DFT results

- GaAl₆As₅Sb₂ (R3m, No. 160), (0001) in-plane biaxial strain of +1.6%: PBEsol lattice parameter a 4.180 angstrom, cell length c 70.02 angstrom, crystal density 3.996 g/cm3, ⟨d_NN⟩ 2.494 angstrom, smallest first-neighbour distance of aluminum 2.462 angstrom, largest Al–ligand distance in the first coordination shell 2.659 angstrom
- calcium-ferrite-type CaV₂O₄: PBE+U ΔH_f -2.81 eV/atom
- WMoS₄, isolated sheet: PET-OMat-S (machine-learned potential) (remark: without LO-TO splitting) highest phonon wavenumber at q = 0 (without LO–TO splitting) 448 1/cm
- CuO (P4₂/mmc, No. 131), (001) in-plane biaxial strain of +2.4%: rSCAN density of states within about 0.2 eV of the Fermi energy 0.521 states/eV per atom, average v_F 3.163 10⁵ m/s
- Zr2TiSSe5 (Cm), +2% uniaxial strain along [010], other dimensions held: r²SCAN+D3(BJ) ⟨d_NN⟩ 2.582 angstrom, smallest first-neighbour distance of sulfur 2.432 angstrom, largest S–ligand distance in the first coordination shell 2.557 angstrom
- NiSi (Pmmn, No. 59): SevenNet-0 (machine-learned potential) (remark: doubtful: it relaxed to a cell whose proportions differ from the given one's by over 8%) volume 11.7 A^3/atom; vs expt.: NiSi (Pnma): volume = 12.09 Å³/atom (diffraction)
- TiBi (P6₃/mmc, No. 194): LDA (VWN) density of states within about 0.2 eV of the Fermi energy 0.963 states/eV per atom, average v_F 2.166 10⁵ m/s
- B2 MgTl (Pm-3m): r2SCAN (remark: without LO-TO splitting) highest phonon wavenumber at q = 0 (without LO–TO splitting) 150 1/cm